First-principles data

formula  symmetry  functional  remark  result
C₂H₆KO₆P  P2₁/c, #14  r2SCAN+rVV10 shifted to the HSE06 gap  -  onset of direct absorption at 1 per μm 7.05 eV; calculated onset above band gap 0.05 eV; onset of direct absorption at 10 per μm 7.09 eV; direct absorption at 589 nm 0.00 per μm; efficiency of an ideal solar cell 0.5 μm thick by direct absorption 0.0 %
YCd4O(BO3)3  Cm  DFT (r2SCAN)  -  density 5.67 g/cm³
La₂Pu₂O₇  Fd3̄m, #227  r2SCAN+U  -  magnetic moment 0.73 μB per atom
Mg₈Zn₂In  Immm, #71  DFT (r2SCAN)  -  interband ε2 (0.5 eV) 99; interband ε2 (0.75 eV) 57; interband ε2 (1 eV) 41; interband ε2 (1.25 eV) 56; interband ε2 (1.5 eV) 54; interband ε2 (2 eV) 25
Ba₂UPuO₆  I4/m, #87  r2SCAN+U  One compound that might be among its lowest competing phases, Ba17U11O42 (from the Materials Project, space group P-1, with 70 atoms in its primitive cell), went uncalculated, so the energy above the hull may be too low  energy above hull 0.0 meV/atom
TlAuUS3  Cmcm  r2SCAN+rVV10  -  nearest neighbours (Au–S) 2.35 Å; nearest neighbours (U–S) 2.70 Å; nearest neighbours (Tl–S) 3.15 Å
W₂CoB₂  Immm, #71  DFT (r2SCAN)  -  electrons per atom (filled shells, W 5d) 4.9; band centre from the Fermi level (filled shells, W 5d) -3.92 eV; electrons per atom (filled shells, Co 3d) 7.8; band centre from the Fermi level (filled shells, Co 3d) -2.45 eV; electrons per atom (filled shells, B 2p) 2.6; band centre from the Fermi level (filled shells, B 2p) -5.25 eV
Ca4GeBi  C2/c  hybrid DFT (HSE06)  -  calculated band gap 0.00 eV
CsTiBr₃  C2/m, #12  r2SCAN+U+rVV10 shifted to the HSE06 gap  -  refractive index at 589 nm (nearly perpendicular to the bc plane) 1.88; refractive index at 589 nm (at 8° from b) 1.89; refractive index at 589 nm (at 3° from c) 2.06
BaAu₃Sn₄  P4/mmm, #123  DFT (r2SCAN)  -  unscreened plasma energy of free electrons 4.91 eV; least unscreened plasma energy over polarisations 2.48 eV; lowest plasmon 11.62 eV; plasmonic quality −ε1/ε2 at 633 nm 0.33; sunlight absorbed by an opaque piece 33 %; daylight through a 10 nm film 25 %
MgPtF₆  C2/m, #12  r2SCAN+rVV10  -  elastic constant (C11) 160 GPa; elastic constant (C12) 9.5 GPa; elastic constant (C13) 92.3 GPa; elastic constant (C22) 46.2 GPa; elastic constant (C23) 12.9 GPa; elastic constant (C33) 142 GPa
Sr₃YMn₂O₈  Amm2, #38  r2SCAN+U  -  mean Bader basin volume (Sr) 15.7 Å³; mean Bader basin volume (Y) 13.4 Å³; mean Bader basin volume (Mn) 6.9 Å³; mean Bader basin volume (O) 13.2 Å³
SrCa3Si4  Pmm2  DFT (r2SCAN)  -  bulk modulus 53 GPa
Rb₃LaSm₂Te₆  C2/m, #12  r2SCAN+rVV10  -  distance to the next valence band 0.00 eV
B2 LaTl  -  DFT (r2SCAN)  -  unscreened plasma energy of free electrons 3.57 eV; lowest plasmon 10.60 eV; plasmonic quality −ε1/ε2 at 633 nm 0.38; sunlight absorbed by an opaque piece 38 %; daylight through a 10 nm film 25 %; mean interband ε2 from 800 to 2500 nm 41
Mn4AsP3  Pmm2  DFT (r2SCAN)  -  mean Bader basin volume (Mn) 10.4 Å³; mean Bader basin volume (As) 20.4 Å³; mean Bader basin volume (P) 19.4 Å³